First-principles data

compound & symmetry & case & theory & remark & work function [eV] & measured \\
\hline
ZrTa$_2$C$_3$ (zirconium tantalum carbide) & I4/mmm, #139 & (001) surface plane, 20.3 Å slab & DFT-LDA & - & 3.8 & - \\
(11$\bar{2}$0)-oriented Pb$_2$STe surface & R$\bar{3}$m, #166 & 6.7 Å slab & DFT-LDA & - & 4.6 & - \\
NbN (niobium nitride) & - & thin (10$\bar{1}$0)-oriented layer, thickness ≈ 8 Å & HSE06 hybrid DFT & doubtful: this k-mesh is coarse for a metal & 3.5 & - \\
Rh-Cu compound RhCu$_2$ & I4/mmm, #139 & (001) surface plane, 5.5 Å slab & DFT (PBEsol) & - & 4.4 & - \\
ScGe$_2$SbSe$_5$ & - & Sb-site Cd in a sheet, 1 out of 4 & r2SCAN meta-GGA & doubtful & 6.6 & - \\
MoTe2 & P21/m & sheet, 1 layer & PBE+D3(BJ) & - & 4.4 & MoTe2 (1T' (monoclinic), P21/m): work function 4.5 eV (film, UPS) \\
HfPtSi$_2$ (hafnium platinum silicide) & Pmn2$_1$, #31 & (010) surface plane, 22.8 Å slab & DFT (PBE) & - & 3.7 & - \\
Ag & R-3m & (0001) surface, 14.6 Å film & rev-vdW-DF2 & - & 4.7 & Ag (Fm-3m): work function 4.64 eV \\
TaTiSi$_2$ (tantalum titanium silicide) & - & thin (100)-oriented layer, about 10 Å thick, orientation given in the ordered crystal's axes, with niobium in place of the outermost titanium & DFT (PBE) & - & 4.2 & - \\
Hf$_2$TaC$_3$ (hafnium tantalum carbide) & I4/mmm, #139 & (001) surface plane, 13.6 Å slab & DFT (PBEsol) & - & 3.4 & - \\
FeNiB (iron nickel boride) & Fmmm, #69 & (110) surface plane, 7.1 Å slab & DFT (PBEsol) & - & 4.6 & - \\
Hf$_2$Pt$_2$SeS$_3$Te$_4$ & - & 2D form & DFT (PBE) & doubtful & 4.4 & - \\
(010)-oriented Ta$_2$AsP surface & Imm2, #44 & 8.5 Å slab & DFT (PBE) & - & 4.7 & - \\
TaMoS$_4$ (tantalum molybdenum sulfide) & - & 2D form & DFT (PBEsol) & - & 6.0 & - \\
CaNi2Ge2 & I4/mmm & (100) surface, 8.1 Å film & DFT (PBE) & - & 3.8 & - \\
Au-Cu-In compound Au$_3$CuIn$_2$ & - & thin (110)-oriented layer, ~8 Å thick, outermost In replaced by Ga & DFT (PBEsol) & - & 4.8 & - \\